Formula & Space group & Theory & Remark & Bulk modulus [GPa] & lab value \\
\hline
orthorhombic ordered In$_{0.6}$Al$_{0.4}$P & Imm2, orthorhombic & DFT (PBEsol) & - & 75 & - \\
rhombohedral Al$_5$As$_2$PSb$_2$ & R3m, rhombohedral & PET-MAD-S 1.6 (machine-learned potential) & - & 61 & - \\
trigonal C$_2$Mo$_3$N$_2$Nb & P3m1, trigonal & PET-MAD-S 1.6 (machine-learned potential) & - & 265 & - \\
fct FePt & - & EAM (force field) & - & 214 & FePt (L1_0 tetragonal, P4/mmm): bulk modulus 231 GPa (300 K, high-pressure synchrotron powder XRD) \\
marcasite FeTe2 & Pnnm & PET-MAD-S 1.6 (machine-learned potential) & - & 93 & - \\
trigonal AlCoNi & P3m1, trigonal & MACE-MPA-0 (machine-learned potential) & - & 157 & - \\
Sr2HfNbO6 & P4/mmm, No. 123 & SevenNet-0 (machine-learned potential) & - & 161 & - \\
cubic SiZr & Fm$\bar{3}$m, cubic & PW91 & - & 115 & - \\
rock-salt InN & Fm$\bar{3}$m, cubic & DFT (r2SCAN) & - & 188 & bulk modulus 170 GPa (rocksalt) \\
hexagonal Mn$_4$S$_2$SeTe & P$\bar{6}$m2, hexagonal & MACE-MPA-0 (machine-learned potential) & not the ground state & 37 & - \\
BCT-OZn & - & DFT (LDA) & - & 149 & OZn (wurtzite, P63mc): bulk modulus 142.56 GPa (single crystal, 298 K, adiabatic, Hill average, ultrasonic pulse) \\
rutile NbO$_2$ & P4$_2$/mnm, tetragonal & MACE-MPA-0 (machine-learned potential) & - & 230 & NbO2 (tetragonal, I41/a): bulk modulus 234.55 GPa (298 K, isothermal, Hill average from single-crystal constants, ultrasonic pulse) \\
zinc-blende GaSb & - & DFT (LDA) & - & 56 & bulk modulus 57 GPa \\
cubic CaO$_6$SnTi$_2$ & Fm$\bar{3}$m, cubic & SevenNet-0 (machine-learned potential) & - & 174 & - \\
Mg2Si & Fm-3m & PET-OMat-S (machine-learned potential) & - & 61 & bulk modulus 55 GPa (Voigt average from measured stiffnesses) \\
trigonal InN$_3$ScY & P3m1, trigonal & SevenNet-l3i5 (machine-learned potential) & - & 180 & - \\